Computed values

At the DFT (LDA) level, RhAl5 (Amm2) shows a D(E) averaged from about 0.2 eV below to about 0.2 eV above E_F of 0.405 states/eV per atom.
At the LAK level, rock-salt indium mononitride (Fm-3m) shows an atomic volume of 13 A^3/atom. Measurements on InN (P63mc) find a volume of 15.39 Å³/atom (diffraction).
At the DFT (LDA) level, CaSrSn2O6 (P4/mmm) shows a single-crystal elastic constant C33 of 345.6 GPa, a single-crystal elastic constant C44 of 73.27 GPa, a ν_H of 0.273, a longitudinal sound speed in the polycrystalline material of 7.068 km s⁻¹, a polycrystalline transverse sound velocity of 3.947 km s⁻¹ and a Θ_D (elastic) of 559.4 K.
According to DFT-r2SCAN, Nb3WC2 (Cm) (+1% uniaxial strain along [001], other dimensions held) has a D(E) averaged from about 0.2 eV below to about 0.2 eV above E_F of 0.392 states/eV per atom, an E(ε) − E(0) of 1.836 meV per atom and a stress along the uniaxial loading direction (positive for tension) of 4.504 GPa.
According to DFT-PBEsol, V2CO (R-3m) (at 1.5 GPa) has an a-axis length of 2.920 angstrom, a unit-cell parameter c of 14.56 angstrom, a ρ of 6.019 g cm⁻³, a mean nearest-neighbor separation of 2.030 angstrom, a shortest V–X distance (X in the first shell) of 1.977 angstrom and a maximum distance from V to its first-shell neighbors of 2.188 angstrom.
According to DFT (LDA), a sheet of SnBiSbTe4 has an electron affinity (EA) of 4.7 eV.
According to HSE06@PBE, a sheet of WMoO6 (+1.5% biaxial strain in its plane) has a computed E_g^dir of 4.349 eV.
According to r2SCAN+rVV10, InAlN2 (P3m1) has an atomic volume of 13 A^3/atom.
At the rigid-ion Morse (force field) level, MgZnO2 (R-3m) (+1% uniaxial strain along [1-100]) shows an E(ε) − E(0) of 0.770 meV per atom and a stress along the uniaxial loading direction (positive for tension) of 2.647 GPa.
At the DFT-PBEsol level, Cu2NiSn (Amm2) (-2.4% uniaxial strain along [010]) shows a D(E) averaged from about 0.2 eV below to about 0.2 eV above E_F of 0.436 states/eV per atom, an E(ε) − E(0) of 3.449 meV per atom and a stress along the uniaxial loading direction (positive for tension) of -3.501 GPa.
At the PBE+U level, La4TlNiO8 (Cmmm) shows an a-axis length of 5.933 angstrom, a unit cell dimension b of 12.59 angstrom and a unit-cell parameter c of 5.904 angstrom.
According to MACE-MPA-0 (machine-learned potential), BiNbO4 (Cmmm) has a B_0 of 158 GPa.
According to DFT-PBEsol, monoclinic KO3Cl (P21/m) has a total (electronic + ionic) dielectric constant of 5. As measured, it has a static permittivity of 5.1 (298 K, at 60 MHz).
At the DFT-PBE level, Bi2InGaO6 (P-6m2) shows a lowest ω_opt(Γ) (< 0 if imaginary) of 43.80 cm^-1 and a mean clamped-ion dielectric constant of 5.952.
At the DFT-HSE06 level, Y2GaAlN4 (P3m1) (at 3 GPa) shows a computed E_g^dir of 2.549 eV.
According to DFT-PBE, HgCoOSe (P3m1) (remark: not the ground state) has a D(E) averaged from about 0.2 eV below to about 0.2 eV above E_F of 0.747 states/eV per atom, an average electron speed at the Fermi level of 3.923 10⁵ m/s, a spin polarisation near the Fermi level of 0.43 % and a largest on-site spin moment of 1.745 μB.